Zn2SnGeO6 in R3; MACE-MPA-0 (machine-learned potential); energy of formation -1.7 eV/atom
hexagonal NiPdMn₂Sb₂ in No. 189; DFT-PBEsol; density 8.640 g/cm³; mean distance to the nearest neighbour 2.600 Å; lattice constant a 6.670 Å; lattice constant c 7.758 Å; mean distance from the Pd site to its 12 nearest neighbours 2.888 Å
ZrTiO4 in C2/m, -1.5% biaxial strain in the (001) plane; PET-MAD-S 1.6+D3(BJ) (machine-learned potential); energy relative to the unstrained cell 4.272 meV/atom; mean in-plane stress, positive in tension -3.314 GPa
trigonal CSi₃ in No. 156; GFN1-xTB (tight binding); lowest optical phonon at the zone centre (negative if imaginary) 126.3 cm⁻¹
tetragonal silver metaniobate, (001) biaxial strain, ε = -2%; DFT (LDA); computed band gap 0.7 eV; vs experiment: unstrained AgNbO3 (phase not stated): band gap 2.8 eV (approximate)
La2CrO6 in I-42m, -1% biaxial strain in the (001) plane; WC; energy relative to the unstrained cell 1.203 meV/atom; mean in-plane stress, positive in tension -1.214 GPa
rhombohedral boron monophosphide in No. 166; PBE+D3; shear modulus (Hill average) 163.1 GPa; Young's modulus (Hill average) 366.2 GPa; elastic constant C11 404.1 GPa; elastic constant C12 59.82 GPa; elastic constant C13 31.64 GPa; vs experiment: BP (F-43m): shear modulus 136 GPa, Young's modulus 362 GPa (polycrystal, nanoindentation)
orthorhombic ordered Sn₀.₅Si₁.₅GeC in No. 25, (001) biaxial strain, ε = +1.6%; DFT-r2SCAN (remark: doubtful); energy relative to the unstrained cell 1.030 meV/atom
rhombohedral ordered Ge₂.₅Si₀.₅N₄ in No. 166, (0001) biaxial strain, ε = -1.5%; DFT-PBE; strain normal to the (0001) plane 0.439 %
cubic BiAgKCsBr₆ in No. 216, +2.25% biaxial strain parallel to (110), zero out-of-plane strain; PET-MAD-S 1.6 (machine-learned potential); energy relative to the unstrained cell 5.502 meV/atom; mean in-plane stress, positive in tension 1.017 GPa
rhombohedral ZrSi₅N₈ in No. 166; DFT-PBE; computed smallest direct gap 1.592 eV
wurtzite indium mononitride in No. 186, uniaxially strained by +1.6% along [0001]; DFT-PBEsol; mean transverse strain -0.426 %